DFT results

Calculations on WMoO6 (space group Imma) (+0.5% strain applied along the [010] axis) with MACE-MPA-0 (machine-learned potential) yield a mean atomic volume of 14.6 Å³ per atom. Calculations on Hf3TiO8 (space group I-42m) with SevenNet-l3i5 (machine-learned potential) yield a mean atomic volume of 11.1 Å³ per atom. Calculations on rutile GeO2 with PBE yield a mean atomic volume of 9.8 Å³ per atom. When it is measured, the volume is 9.26 Å³/atom (diffraction). Calculations on TiO2-II (space group Pbcn) (-1.5% biaxial strain in the (001) plane) with GFN1-xTB (tight binding) yield a mean atomic volume of 9.0 Å³ per atom. Experiment gives unstrained TiO2 (P42/mnm) a volume of 10.39 Å³/atom (300 K, diffraction). With MACE-MPA-0 (machine-learned potential), we obtain for MgSc2PbO6 (space group P-6m2) a mean atomic volume of 12.9 Å³ per atom. With PW91+U, we obtain for HgZnSeTe (space group P3m1) a mean atomic volume of 29.8 Å³ per atom. With MACE-MPA-0 (machine-learned potential), we obtain for α-GeTe a mean atomic volume of 28.6 Å³ per atom. When GeTe (Fm-3m) is measured, the volume is 26.81 Å³/atom (diffraction). With PBE, we obtain for CuZnO2 (space group F-43m) a mean atomic volume of 12.0 Å³ per atom. With PBE+U, we obtain for Fe7PbO12 (space group C2/m) a mean atomic volume of 10.9 Å³ per atom. Calculations on SnSiGe2 (space group P3m1) with GFN1-xTB (tight binding) yield a mean atomic volume of 25.4 Å³ per atom. With SevenNet-0 (machine-learned potential), we obtain for Li2PtC2 (space group P-3m1) (+1% strain applied along the [11-20] axis) a mean atomic volume of 14.3 Å³ per atom. Calculations on ZrTiO4 (space group P-4m2) (under 5 GPa pressure) with PBEsol yield a mean atomic volume of 10.1 Å³ per atom.